formula, space group, functional, result, expt.
monoclinic LaVO4, -, AM05, lattice constant a 6.676 Å; lattice constant b 7.266 Å; lattice constant c 8.350 Å; cell angle β 125.42 degrees, "b = 7.276, c = 6.717 Å (monoclinic monazite, 300 K, P21/n setting, powder XRD, on the paper's own axes)"
Na3MoO4Cl, P4/nmm, optB86b-vdW, lattice constant a 7.493 Å; lattice constant c 5.323 Å, "a = 7.494, c = 5.341 Å (296 K, diffraction)"
KInSe2, C2/c, r2SCAN+rVV10, lattice constant a 11.438 Å; lattice constant b 11.441 Å; lattice constant c 15.463 Å; cell angle β 98.70 degrees, -
Ba(IO3)2·H2O, C2/c, RPBE, lattice constant a 15.061 Å; lattice constant b 8.542 Å; lattice constant c 9.420 Å; cell angle β 133.41 degrees, "b = 7.981 Å (single crystal, 295 K, single-crystal X-ray diffraction, on the paper's own axes)"
CoB, Pnma, LAK, lattice constant a 5.270 Å; lattice constant b 3.041 Å; lattice constant c 3.957 Å, "a = 5.25, b = 3.042, c = 3.956 Å (powder X-ray diffraction, on the paper's own axes)"
YNiAl2, Cmcm, GGA-PBEsol, lattice constant a 4.014 Å; lattice constant b 10.153 Å; lattice constant c 6.806 Å, -
delta-Y2S3, -, r2SCAN0, lattice constant a 10.186 Å; lattice constant b 4.030 Å; lattice constant c 17.602 Å; cell angle β 98.65 degrees, -
L12 ErPt3, -, rVV10, lattice constant a 4.145 Å, a = 4.052 Å (X-ray powder diffraction)
tetragonal FeTe, P4/nmm, vdW-DF-cx, lattice constant a 3.594 Å; lattice constant c 6.363 Å, "a = 3.821, c = 6.269 Å (tetragonal)"
tetragonal SrC2, I4/mmm, GGA-PBE, lattice constant a 4.123 Å; lattice constant c 6.806 Å, "a = 4.11, c = 6.68 Å (tetragonal)"
BaMn2Sb2, I4/mmm, GGA-PBEsol, lattice constant a 4.294 Å; lattice constant c 13.706 Å, "a = 4.397, c = 14.33 Å (tetragonal ThCr2Si2-type, single crystal, 300 K, single-crystal XRD)"
TaCl5, C2/m, vdW-DF3-opt2, lattice constant a 18.185 Å; lattice constant b 17.688 Å; lattice constant c 5.762 Å; cell angle β 90.48 degrees, -
rocksalt SnTe, -, vdW-DF2, lattice constant a 6.672 Å, a = 6.32 Å (rock salt)
beta-Ga2Se3, -, rVV10, lattice constant a 6.796 Å; lattice constant b 11.868 Å; lattice constant c 6.795 Å; cell angle β 108.94 degrees, "a = 6.66 Å (diffraction structure determination, on the paper's own axes)"
Hg3AsS4Br, P63mc, BEEF-vdW, lattice constant a 7.650 Å; lattice constant c 10.135 Å, "a = 7.437, c = 9.347 Å (single crystal, 293 K, single-crystal X-ray diffraction)"
Bi7O5F11, C2, revPBE+D3, lattice constant a 13.580 Å; lattice constant b 5.581 Å; lattice constant c 9.276 Å; cell angle β 95.92 degrees, "a = 13.524, b = 5.529, c = 9.189 Å (293 K, powder X-ray diffraction, on the paper's own axes)"
BaPd(IO3)4, P1, vdW-DF-cx, lattice constant a 5.697 Å; lattice constant b 7.262 Å; lattice constant c 7.933 Å; cell angle α 105.66 degrees; cell angle β 93.06 degrees; cell angle γ 113.10 degrees, -
OsSe2, Pa-3, HSE, lattice constant a 5.939 Å, "a = 5.94 Å (C2 (pyrite type), diffraction)"
chalcopyrite CuInSe2, I-42d, SCAN, lattice constant a 5.791 Å; lattice constant c 11.639 Å, "a = 5.785, c = 11.56 Å (chalcopyrite, 298 K)"
Mg3Sb2, P-3m1, HSE, lattice constant a 4.568 Å; lattice constant c 7.211 Å, "a = 4.582, c = 7.244 Å (hexagonal)"
KIO4, I41/a, HSEsol, lattice constant a 5.721 Å; lattice constant c 12.297 Å, "a = 5.75, c = 12.63 Å (tetragonal)"
Hf2InC MAX phase, P63/mmc, PBE0, lattice constant a 3.316 Å; lattice constant c 14.808 Å, "a = 3.304 Å (powder, X-ray diffraction)"
KAg2SbS4, I-42m, r2SCANh, lattice constant a 6.862 Å; lattice constant c 8.630 Å, "a = 6.886, c = 8.438 Å (diffraction)"
B4C, Cm, r²SCAN, lattice constant a 8.753 Å; lattice constant b 5.594 Å; lattice constant c 5.045 Å; cell angle β 118.80 degrees, -